We ran HSE06 on AlSiCN (P3m1, No. 156) (+3% biaxial strain in the (11-20) plane) and found that its calculated smallest direct gap is 4.651 eV. We ran HSE06 on HgZnSeS (Cc, No. 9) (+1.2% uniaxial strain along [010]) (remark: without LO-TO splitting) and found that its highest optical phonon frequency at Γ is 296 cm⁻¹. When In4AlGaN4Sb2 (P1) is calculated with rev-vdW-DF2, the calculated energy band gap is 0.00 eV. When Ru5RhAl6 (P4/mmm, No. 123) is calculated with PBEsol, the ΔE_f is -0.72 eV per atom. As measured, KCN (cubic, Fm-3m) has a refractive index of 1.41 (at 589 nm). We ran PBEsol on orthorhombic KCN (Pmmn, No. 59) and found that its lowest optical-branch frequency at the BZ center (negative for an imaginary mode) is 54.43 cm⁻¹, its average high-frequency dielectric constant is 2.116 and its directionally averaged long-wavelength refractive index is 1.454. When Hg4ZnSe2Te3 (Imm2, No. 44) (+4.5% shear strain between [001] and [010]) is calculated with r²SCAN, the elastic strain energy is 4.179 meV per atom and the shear stress component is 0.951 GPa. We ran PET-OMAD-S+D3(BJ) (machine-learned potential) on Hg2Cd2Se3Te (Pm, No. 6) (+1.5% biaxial strain in the (100) plane, other dimensions held) and found that its lowest optical-branch frequency at the BZ center (negative for an imaginary mode) is 14.72 cm⁻¹. We ran PBEsol on Ti2Mn2AlGa3 (I4mm, No. 107) and found that its ΔE_f is -0.32 eV per atom. Experimentally, Cr2GaC (Cr2AlC type, P63/mmc) has a band gap of 0 eV (a metal, no gap). When Cr2GaC (R3m, No. 160) is calculated with HSE06, the calculated energy band gap is 0.00 eV. When Ba2GaO3Cl (P4/nmm, No. 129) is calculated with r²SCAN, the mean atomic volume is 17.8 Å³/atom. When NaCa2AsO (P4/mmm, No. 123) is calculated with PBEsol, the bulk modulus B_0 is 62 GPa. We ran r²SCAN50 on Ag2ZnPbS4 (I-4, No. 82) (-1% biaxial strain in the (001) plane) and found that its calculated smallest direct gap is 3.056 eV. We ran MN12-SX on Li6S2Se (I4/mmm, No. 139) and found that its calculated smallest direct gap is 4.214 eV. We ran r²SCAN on HfPdNiGa (F-43m) and found that its mean atomic volume is 15.0 Å³/atom. We ran r²SCAN on In4SbBi3 (P-43m) and found that its mean atomic volume is 37.7 Å³/atom. When V6CuPd (Pm-3) is calculated with r²SCAN (remark: doubtful), the λ_ep is 1.641 and the electronic mean free path ℓ at 300 K is 0.864 nm. We ran PBEsol on K3RbGe2As4 (Cm, No. 8) (+2% uniaxial strain along [100]) and found that its mean atomic volume is 31.3 Å³/atom. We ran r²SCAN on Cu2InGaS4 (I-4, No. 82) and found that its mean atomic volume is 19.9 Å³/atom. When YAlWO6 (P312, No. 149) is calculated with PET-MAD-S 1.6 (machine-learned potential), the G_VRH is 82.29 GPa, the VRH Young's modulus is 211.9 GPa, the C11 is 326.4 GPa, the C12 is 131.8 GPa, the C13 is 106.5 GPa and the C33 is 204.4 GPa. We ran QSGW on Sc2SSeH2 (P-3m1, No. 164) and found that its calculated smallest direct gap is 2.229 eV. We ran r²SCAN on MgZr2Ti (P4/mmm, No. 123) and found that its N(E) within ~0.2 eV of E_F is 0.855 states/eV per atom, its direction-averaged ω_p is 3.508 eV, its ω_p (basal plane) is 3.709 eV, its unscreened plasma frequency along c is 3.064 eV, its direction-averaged resistivity scaling figure of merit (ρ_0λ) is 14.67 10⁻¹⁶ Ω m² and its resistivity–mean free path product in the basal plane is 13.02 10⁻¹⁶ Ω m². In experiments on PdMg (Pm-3m), the volume is 15.78 Å³/atom (diffraction). We ran OFR2 on PdMg (R-3m) and found that its mean atomic volume is 15.4 Å³/atom. We ran rSCAN on hexagonal-diamond Ge (+3% shear strain between [0001] and [11-20]) and found that its elastic strain energy is 2.847 meV per atom and its shear stress component is 1.315 GPa. We ran BEEF-vdW on ScZnGa5 (P4/mmm, No. 123) and found that its N(E) within ~0.2 eV of E_F is 0.367 states/eV per atom. When Cu2CdSiSeTe3 (Cm, No. 8) is calculated with BEEF-vdW (remark: doubtful: the gap is so narrow that the bands may be inverted), the hole effective mass (harmonic mean over directions) is 0.126 m_0. When Al2PAs (Pmn2_1, No. 31) is calculated with PBEsol (remark: doubtful), the total (electronic + ionic) dielectric constant is 11.0. When WRu3Si4 (R3) is calculated with optB88-vdW, the N(E) within ~0.2 eV of E_F is 0.581 states/eV per atom. We ran PET-OMAD-S (machine-learned potential) on MgZn2S2Te (Imm2) and found that its G_VRH is 22.27 GPa, its VRH Young's modulus is 59.23 GPa, its ν (Hill average) is 0.330, its polycrystalline P-wave velocity is 4.601 km s⁻¹, its speed of sound (shear waves, polycrystal) is 2.319 km s⁻¹ and its elastic-constant Debye temperature T_D is 271.5 K. In the lab, unstrained ZnO (P63mc) shows a volume of 11.90 Å³/atom (293 K, diffraction). When wurtzite ZnO (-1.2% biaxial strain in the (10-10) plane) is calculated with rigid-ion Morse (force field), the mean atomic volume is 11.5 Å³/atom. When Y3LiCu2 (P4/mmm, No. 123) is calculated with PBEsol, the N(E) within ~0.2 eV of E_F is 0.715 states/eV per atom, the G_VRH is 29.03 GPa, the VRH Young's modulus is 73.11 GPa, the C11 is 99.20 GPa, the C12 is 36.52 GPa and the C13 is 34.95 GPa. When CaTlInBr3Cl (Cm, No. 8) is calculated with PET-OMAD-S (machine-learned potential), the ΔE_f is -1.41 eV per atom. We ran PBEsol on Ti4TaRh3 (P4/mmm, No. 123) (remark: without LO-TO splitting) and found that its highest optical phonon frequency at Γ is 293 cm⁻¹.